| compound | space group | case | measured | method | remark | result |
|---|---|---|---|---|---|---|
| F6NbPb | Fm-3m | - | - | r2SCAN | - | calculated electronic band gap 0.00 eV |
| AlIrLu | P-62m | -2.4% equibiaxial strain in (0001) | - | LDA | - | density of electronic states g(E) within roughly 0.2 eV on either side of the Fermi level 0.757 states/eV per atom |
| Hg2S3TeZn2 | R3m | +1% biaxial strain in (11-20), no Poisson relaxation | - | r2SCAN | - | mean distance to the closest neighbouring atom 2.458 angstrom; d_min(Zn–first shell) 2.325 angstrom; distance from Zn to its farthest first-shell neighbor 2.477 angstrom |
| MnP-type molybdenum monoarsenide | - | - | - | r²SCAN+SOC | - | calculated electronic band gap 0.00 eV |
| Cu2Rh3 | R-3m | - | - | r2SCAN | - | volume 13.0 Å3/atom |
| stannite Cu2GeHgS4 | I-42m | ε_[100] = -1%, uniaxial | unstrained Cu2GeHgS4 (high-temperature orthorhombic, Pmn21): band gap = 1.6 eV | HSE06 | - | calculated electronic band gap 1.20 eV |
| C31H19N3 | Cc | under 4.5 GPa pressure | C31H19N3 (Cc) at ambient pressure: volume = 10.31 Å³/atom (102 K, diffraction) | rVV10 | - | volume 8.3 Å3/atom |
| BaZnCd6 | P4/mmm | -1% biaxial strain in the (110) plane | - | r2SCAN | - | volume 25.5 Å3/atom |
| Cu4Ti5W | P4/mmm | - | - | r2SCAN | doubtful: it includes the strain energy of another functional's geometry | formation energy -0.06 eV/atom |
| HfPb2 | Cmcm | - | - | r2SCAN | - | mass density 13.14 g/cm3; mean distance to the closest neighbouring atom 3.098 angstrom; cell parameter a 4.295 angstrom; unit-cell parameter b 15.78 angstrom; c lattice constant 4.424 angstrom; avg. 1NN shell distance (Pb site) 3.155 angstrom |
| Cu5MgS3Te3 | P3m1 | - | - | r2SCAN | - | mass density 5.270 g/cm3; mean distance to the closest neighbouring atom 2.337 angstrom; cell parameter a 3.795 angstrom; c lattice constant 20.74 angstrom; average of the 4 shortest interatomic distances from the Cu site 2.401 angstrom |
| As4GaIn5N2 | Cm | -3% equibiaxial strain in (010) | - | PET-OMAD-S (machine-learned potential) | - | volume 21.9 Å3/atom |